When the potassium lanthanum manganese oxide K2La2Mn3O10 (space group I4/mmm) is calculated with PBE+U, the net magnetization is 0.5 μB per atom. When the aluminum rhodium nitride Al3RhN (space group Pm-3m) is calculated with DFT (LDA), the N(E) within ~0.2 eV of EF is 0.277 states/eV per atom, the Hill-averaged shear modulus GH is 56.71 GPa, the E_VRH is 154.5 GPa, the second-order elastic constant C11 is 231.8 GPa, the second-order elastic constant C12 is 164.5 GPa and the second-order elastic constant C44 is 80.48 GPa. We ran DFT (LDA) on SnMgCSe (space group R3m) ([11-20] axis strained uniaxially by -1.6%) and found that its energy relative to the unstrained structure is 1.122 meV/atom and its uniaxial tensile stress (negative in compression) is -1.080 GPa. We ran WC on the magnesium zinc oxide MgZnO2 (space group P3m1) (+2% biaxial strain in (0001), no Poisson relaxation) and found that its calculated smallest direct gap is 1.616 eV. Experimentally, MgZnO2 (alloy, P63mc) has a band gap of 4.5 eV (film). We ran rigid-ion Morse (force field) on Ba2ZrSnO6 (space group P4/mmm) (remark: without LO-TO splitting) and found that its highest optical phonon frequency at Γ is 847 cm-1. When the indium gallium aluminum phosphide InGaAlP3 (space group Imm2) (+2% (001) biaxial strain) is calculated with PET-OMAD-S (machine-learned potential), the energy relative to the unstrained structure is 5.591 meV/atom and the average in-plane normal stress (+ tensile, − compressive) is 2.023 GPa. When the molybdenum chromium telluride MoCrTe4 (space group P-6m2) (sheared by +0.75% between the [11-20] and [1-100] axes) is calculated with vdW-DF-cx, the N(E) within ~0.2 eV of EF is 0.378 states/eV per atom, the spin polarization around the Fermi energy is 78.01 % and the largest local spin magnetic moment μ_spin is 2.380 μB. When Sn4C3Ge (space group P3m1) (+0.75% (11-20) biaxial strain) is calculated with PET-MAD-S 1.6 (machine-learned potential), the atomic volume is 19 A^3/atom. When MoIr intermetallic (space group P-3m1) is calculated with TPSS, the N(E) within ~0.2 eV of EF is 0.932 states/eV per atom. When PbSrZrSnO6 (space group P4/mmm) is calculated with DFT-PBEsol, the harmonic mean of the directional hole effective masses is 1.473 m_0. We ran DFT-PBE on FeCoPtNi (space group Pmmm) (+1.5% biaxial strain in the (001) plane, other dimensions held) and found that its calculated electronic band gap is 0.0 eV. When Cd4SSeTe2 (space group Pm) is calculated with rev-vdW-DF2, the atomic volume is 25 A^3/atom. We ran SevenNet-l3i5 (machine-learned potential) on bcc indium metal ([111] axis strained uniaxially by -2%) and found that its atomic volume is 28 A^3/atom. In experiments on unstrained In (I4/mmm), the volume is 26.14 Å³/atom (diffraction). We ran DFT (LDA) on Ti2ZrGeO8 (space group Cm) (sheared by +3% between the [100] and [010] axes) and found that its energy relative to the unstrained structure is 1.125 meV/atom and its shear stress is 1.033 GPa. We ran DFT-HSE06 on lithium metaaluminate (space group P4mm) and found that its calculated electronic band gap is 2.4 eV. We ran DFT-r2SCAN on the rubidium vanadium chloride RbVCl3 (space group P63/mmc) (+2.25% (0001) biaxial strain) (remark: without LO-TO splitting) and found that its highest optical phonon frequency at Γ is 332 cm-1. We ran DFT-PBEsol on orthorhombic-I HfO2 (space group Pbca) (+0.8% biaxial strain in the (001) plane) and found that its atomic volume is 11 A^3/atom. As measured, unstrained HfO2 (Pbca) has a volume of 11.04 Å³/atom (diffraction). When Cd2GeSiO6 (space group R3) ([0001] axis strained uniaxially by +2.4%) is calculated with r²SCAN+rVV10, the atomic volume is 11 A^3/atom. When Sn3SSe5 (space group R3) (+0.75% (0001) biaxial strain) is calculated with LAK, the electron effective mass m* is 0.31 m_0. When ε-copper(I) antimonide is calculated with DFT-PBE (remark: doubtful: it includes the strain energy of another functional's geometry), the formation energy per atom is 0.1 eV per atom. In the lab, Cu3Sb (phase not stated) shows a formation enthalpy of -2.5 kcal/mol (298 K). We ran DFT-PBE on the cadmium zinc oxide CdZn2O3 (space group C2) and found that its atomic volume is 14 A^3/atom. We ran rev-vdW-DF2 on MnH2O2 (space group P-3m1) (using the MgH2O2 cell parameters) and found that its electron effective mass m* is 0.40 m_0. When V2O5 (space group I4/mmm) is calculated with PET-OMAD-S (machine-learned potential), the atomic volume is 15 A^3/atom. In experiments on V2O5 (Pmmn), the volume is 12.65 Å³/atom (diffraction). We ran DFT-r2SCAN on the gallium aluminum antimonide Ga2AlSb3 (space group P3m1) and found that its second-order elastic constant C33 is 110.3 GPa, its second-order elastic constant C44 is 29.57 GPa, its ν_VRH is 0.240, its empirical Vickers hardness estimate is 5.046 GPa, its longitudinal wave velocity of the polycrystalline aggregate is 4.399 km s⁻¹ and its polycrystalline shear wave velocity is 2.572 km s⁻¹.